{"formula": "Li2O", "sg": "Fm-3m", "case": "Ir substituting for Li, 1 in 32", "expt.": "undoped Li2O (Fm-3m): band gap = 8.0 eV", "xc": "PBE0", "remark": "doubtful: the run may have ended in a false, metastable or unconverged electronic or spin state", "calculated largest energy gap near the Fermi level [eV]": 1.605, "calculated energy separation between the highest filled and lowest empty states [eV]": 0.000}
{"formula": "Cu1 Pd3 Zn1", "sg": "Cmcm, No. 63", "case": "(001)-oriented surface, film thickness 8.1 Å", "xc": "PBEsol", "calculated electronic band gap [eV]": 0.0}
{"formula": "alpha-As2Te3", "sg": "C2/m", "expt.": "band gap = 1.0 eV (298 K)", "xc": "LDA", "calculated largest energy gap near the Fermi level [eV]": 0.414, "calculated energy separation between the highest filled and lowest empty states [eV]": 0.414}
{"formula": "As3 Ti5", "sg": "P6_3/mcm, No. 193", "xc": "HISS", "D(E) averaged from about 0.4 eV below to about 0.4 eV above EF [states/eV per atom]": 0.608}
{"formula": "Co2 Si1 Ti1", "case": "film with its surfaces parallel to the (110) planes, ≈8-Å-thick layer", "xc": "r2SCAN", "remark": "doubtful", "maximum local spin moment [μB]": 1.011}
{"formula": "Mo2S3Te", "sg": "P-3m1", "case": "Br substituting for Te, 1 in 6", "xc": "LDA", "remark": "doubtful: it includes the strain energy of another functional's geometry", "energy of substitution [eV]": -0.2}
{"formula": "SrTiN2", "sg": "P4/nmm", "case": "(100) surface, 5.8 Å film", "expt.": "bulk SrTiN2 (P4/nmm): band gap = 1.63 eV (polycrystal, optical absorption edge)", "xc": "HSE06", "calculated Eg (direct) [eV]": 2.410}
{"formula": "Bi1 Cs1 Na1 Tl1", "sg": "R3m, No. 160", "case": "Se-for-Bi substitution (Se_Bi), 1 out of 8", "xc": "r2SCAN", "cell spin magnetic moment [μB]": 1, "maximum local spin moment [μB]": 0.114}
{"formula": "dinickel germanide (Ni2Ge)", "sg": "P6_3/mmc, No. 194", "case": "Ta-for-Ge substitution (Ta_Ge), 16.7% Ta doping", "xc": "r2SCAN", "lattice parameter a [angstrom]": 4.031, "lattice constant c [angstrom]": 5.012, "average distance from the dopant site to its 11 nearest neighbors [angstrom]": 2.554, "volume change per atom [%]": 2.208}
{"formula": "Al2 As1 In3 Sb4", "sg": "C2, No. 5", "case": "(100)-oriented surface, film thickness 19.8 Å", "xc": "PBEsol", "specific surface energy [J m⁻²]": 0.7}
{"formula": "As2 In3 Sb1", "sg": "Cmc2_1, No. 36", "case": "(010)-oriented surface, film thickness 11.4 Å", "xc": "HISS+SOC", "remark": "doubtful: it includes the strain energy of another functional's geometry", "specific surface energy [J m⁻²]": 0.5}
{"formula": "laurionite-type BaHOCl", "case": "(010)-oriented surface, film thickness 4.8 Å", "xc": "r2SCAN", "calculated electronic band gap [eV]": 5.3}
{"formula": "Ag2 F5 Mn1", "sg": "C2/c, No. 15", "xc": "HSE06", "lattice parameter a [angstrom]": 11.25, "lattice parameter b [angstrom]": 5.553, "lattice constant c [angstrom]": 8.101}
{"formula": "As3 In5 N1 Sb1", "sg": "R3m, No. 160", "case": "(11-20)-oriented surface, film thickness 8.4 Å", "xc": "r2SCAN", "specific surface energy [J m⁻²]": 0.3}
{"formula": "indium(III) sulfide (In2S3)", "sg": "Pbam, No. 55", "expt.": "In2S3 (β, I41/amd): band gap = 2.0 eV (direct)", "xc": "HSE06+D3(BJ)", "calculated largest energy gap near the Fermi level [eV]": 2.132, "calculated energy separation between the highest filled and lowest empty states [eV]": 2.132}
{"formula": "Ge2 Nb2 Pd1 Pt1", "sg": "Pmc2_1, No. 26", "xc": "PET-OMat-S (machine-learned potential)", "transverse elastic wave velocity in the polycrystal [km/s]": 2.494, "Debye temperature derived from elastic moduli [K]": 329.3}
{"formula": "Co2AlGe2", "sg": "P-3m1", "case": "neutral N interstitial, 30-atom cell, from the pure elements", "xc": "PBEsol", "defect formation enthalpy ΔHf [eV]": 1.5}
{"formula": "Pb5SnS6", "sg": "P2/m", "case": "(110) surface, 3.6 Å film", "xc": "MACE-MPA-0 (machine-learned potential)", "specific surface energy [J m⁻²]": 0.4}
{"formula": "Mo1 Ta3", "case": "film with its surfaces parallel to the (001) planes, ~11 Å thick ({332} of the parent cubic lattice), outermost Ta replaced by Hf", "xc": "LDA", "workfunction [eV]": 3.7}
{"formula": "Zr10CrSb4As", "sg": "C2", "xc": "PBEsol", "D(E) averaged from about 0.4 eV below to about 0.4 eV above EF [states/eV per atom]": 0.846}
{"formula": "B2 Ba1 Ge1 O6", "sg": "R-3, No. 148", "case": "P-for-O substitution (P_O), 1 out of 24", "xc": "PBEsol", "energy of substitution [eV]": 6.7}
{"formula": "SbS2", "case": "Te substituting for S (next to 1 Sb) in a sheet, 1 in 20", "xc": "LDA", "remark": "doubtful: the cells may differ in a second way, such as a distortion that only some of them made, so their differences needn't come from the stated change", "CBM depth below vacuum [eV]": 3.8}
{"formula": "Al2 Ga1 N2 P1", "sg": "P3m1, No. 156", "xc": "r2SCAN+SOC", "D(E) averaged from about 0.4 eV below to about 0.4 eV above EF [states/eV per atom]": 0.064}
{"formula": "O1 Pb2 Ti6", "sg": "P-3m1, No. 164", "case": "(10-10)-oriented surface, film thickness 20.6 Å", "xc": "r2SCAN+rVV10", "D(E) averaged from about 0.2 eV below to about 0.2 eV above EF [states/eV per atom]": 0.950}
{"formula": "N4 Ti3 V3 Zr2", "sg": "Pm, No. 6", "case": "B-for-N substitution (B_N) (next to 2 Ti and 4 V), 1 out of 8", "xc": "HSE06", "D(E) averaged from about 0.4 eV below to about 0.4 eV above EF [states/eV per atom]": 0.384}
{"formula": "Al6 Ga2 Ru1", "sg": "P31m, No. 157", "xc": "TPSS", "D(E) averaged from about 0.4 eV below to about 0.4 eV above EF [states/eV per atom]": 0.287}
{"formula": "Fe2 Si2 Tm1", "sg": "I4/mmm, No. 139", "case": "(100)-oriented surface, film thickness 3.9 Å", "xc": "PBEsol", "near-EF spin polarization [%]": -72.13, "maximum local spin moment [μB]": 1.671}
{"formula": "ZrTi4Ir", "sg": "C2/m", "case": "(010) surface, 4.5 Å film", "xc": "HSE06", "D(E) averaged from about 0.2 eV below to about 0.2 eV above EF [states/eV per atom]": 0.733}
{"formula": "CaFe2SiP", "case": "(100) film, about 8 Å thick", "xc": "PBEsol", "calculated electronic band gap [eV]": 0.0}
{"formula": "Sb1 Se1 Zr1", "sg": "Immm, No. 71", "case": "(100)-oriented surface, film thickness 5.6 Å", "xc": "HSE06", "remark": "doubtful: it includes the strain energy of another functional's geometry", "specific surface energy [J m⁻²]": 1.1}
{"formula": "V9 W4", "sg": "R-3m, No. 166", "case": "neutral W vacancy (Vac_W) (16-fold site), supercell size: 52 atoms", "xc": "optPBE-vdW", "D(E) averaged from about 0.4 eV below to about 0.4 eV above EF [states/eV per atom]": 1.038}
{"formula": "Mo1 Se2 Te2 W1", "sg": "P3m1, No. 156", "case": "Bi-for-Te substitution (Bi_Te) (site 2 of 4), 1 out of 12", "xc": "LDA", "calculated largest energy gap near the Fermi level [eV]": 0.217, "calculated energy separation between the highest filled and lowest empty states [eV]": 0.000}